WVSe$_2$Te$_2$, 2D slab by r2SCAN+rVV10 (remark: doubtful) -> work function 4.8 eV
Cd4Hg2SeS5 (space group P3m1), +4.5% biaxial strain in the (11-20) plane by GGA-PBEsol -> lattice constant a 4.260 Å, lattice constant c 21.29 Å, density 5.668 g/cm³, mean distance to the nearest neighbour 2.575 Å, shortest distance from Hg to its first shell of neighbours 2.585 Å, longest distance from Hg to its first shell of neighbours 2.601 Å
Ni-Pd compound Ni$_3$Pd (space group Pmmn, no. 59) by MEAM (force field) -> lowest optical phonon at the zone centre (negative if imaginary) 128.1 cm⁻¹
sodium lithium iron phosphide NaLiFe$_2$P$_2$ (space group P4mm, no. 99), +1% biaxial strain in the (001) plane, other dimensions held by PET-MAD-S 1.6 (machine-learned potential) -> energy relative to the unstrained cell 1.691 meV/atom, mean in-plane stress, positive in tension 1.845 GPa
BaWO4 (space group I41/a), on the lattice of SrWO4 by r²SCAN -> mean distance to the nearest neighbour 1.921 Å, mean distance from the Ba site to its 8 nearest neighbours 2.618 Å
niobium tantalum carbide NbTaC$_2$ (space group P4/mmm, no. 123) by SevenNet-l3i5 (machine-learned potential) (remark: without LO-TO splitting) -> top optical phonon 528 cm-1
hafnium zirconium oxide Hf$_2$Zr$_3$O$_{10}$ (space group C2/m, no. 12) by SevenNet-l3i5 (machine-learned potential) -> volume 11 Å³/atom
La-Ag-Au compound LaAgAu (space group P-6m2, no. 187) by LDA -> density of states within about 0.2 eV of the Fermi level 0.802 states/eV per atom, mean Fermi velocity 4.472 10⁵ m/s
Sr-Sc-Ga compound SrScGa$_8$ (space group C2/m, no. 12) by GGA-PBEsol -> mean distance from the Sr site to its 20 nearest neighbours 3.526 Å
strontium titanium tin oxide Sr$_2$TiSnO$_6$ (space group P4/mmm, no. 123) by GGA-PBE (remark: doubtful: it includes the strain energy of another functional's geometry) -> energy of formation -2.6 eV/atom
indium aluminum oxide InAlO$_3$ (space group R3c, no. 161), on the lattice of ScAlO3 by GGA-PBEsol -> mean electron mass 0.30 m_e
RhAl (rhodium aluminide) (space group P6$_3$/mmc, no. 194) by GGA-PBE -> density of states within about 0.2 eV of the Fermi level 0.679 states/eV per atom
HfTiO$_4$ (hafnium titanate) (space group I4$_1$md, no. 109), +2.25% biaxial strain in the (001) plane by GGA-PBE -> volume 12 Å³/atom
titanium molybdenum nitride Ti$_3$MoN$_2$ (space group Imm2, no. 44), +0.75% uniaxial strain along [010] by r²SCAN -> longest distance from N to its first shell of neighbours 2.107 Å
Pt4GeSi (space group C2/m) by r²SCAN -> volume 16 Å³/atom
kesterite copper zinc tin sulphide by PET-MAD-S 1.6 (machine-learned potential) -> volume 20 Å³/atom; vs experiment: volume = 20.02 Å³/atom (293 K, diffraction)